{"compound": "hcp Fe", "space_group": "P63/mmc", "system": "+2.25% shear strain between [1-100] and [11-20]", "method": "LDA", "avg. NN distance r_NN [Å]": 2.352, "smallest first-neighbour distance of iron [Å]": 2.352, "distance from iron to the furthest atom in its first coordination sphere [Å]": 2.430}
{"compound": "WGeSi", "space_group": "P4/mmm", "method": "PBE", "calculated band-gap energy [eV]": 0.00}
{"compound": "Al2Mg", "space_group": "I4/mmm", "system": "at a pressure of 4 GPa", "method": "PBE", "mean atomic volume [Å³ per atom]": 17.3}
{"compound": "ordered PdNiGe0.5Si0.5", "space_group": "P-6", "system": "+3.6% shear deformation between [0001] and [1-100]", "method": "PBE", "density of states within about 0.4 eV of the Fermi energy [states/eV per atom]": 0.290, "E_strained − E_unstrained [meV atom⁻¹]": 4.751, "tangential stress [GPa]": 3.181}
{"compound": "KCuH2O2", "space_group": "C2", "method": "PBEsol+D3(BJ)", "calculated E_g (direct) [eV]": 2.514}
{"compound": "PtFe2Ru", "space_group": "P4/mmm", "method": "MACE-MPA-0 (machine-learned potential)", "remark": "not the ground state", "formation energy from the elements [eV/atom]": 0.06}
{"compound": "CsCl-type CsI", "space_group": "Pm-3m", "system": "at a pressure of 4 GPa", "method": "PBE0@PBE", "calculated E_g (direct) [eV]": 5.579, "measured": "CsI (Pm-3m) at ambient pressure: band gap 6.2 eV"}
{"compound": "Mo2WNbS8", "space_group": "P3m1", "system": "(0001) biaxial strain, ε = +1%", "method": "GFN1-xTB (tight binding)", "density of states within about 0.4 eV of the Fermi energy [states/eV per atom]": 0.239, "E_strained − E_unstrained [meV atom⁻¹]": 2.136, "⟨σ_∥⟩ (tension positive) [GPa]": 1.852}
{"compound": "FeMn", "space_group": "P4/mmm", "method": "PBEsol", "remark": "doubtful", "in-plane ρ_0 × λ (⊥ c) [10⁻¹⁶ Ω m²]": 4.185, "ρ_0 × λ (∥ c) [10⁻¹⁶ Ω m²]": 4.524}
{"compound": "VTiBa2S6", "space_group": "P-3m1", "system": "(0001) biaxial strain, ε = +1%", "method": "r²SCAN", "remark": "doubtful", "density of states within about 0.2 eV of the Fermi energy [states/eV per atom]": 0.230, "spin polarization ratio near the Fermi energy [%]": 46.09}
{"compound": "Pd4Pt2Ge2Si", "space_group": "Pm", "method": "PET-OMat-S (machine-learned potential)", "remark": "without LO-TO splitting", "ω_max(Γ) [1/cm]": 323}
{"compound": "B11 AgTi", "space_group": "P4/nmm", "method": "PBEsol", "mean atomic volume [Å³ per atom]": 16.6, "measured": "AgTi (P4/mmm): volume 17.17 Å³/atom (diffraction)"}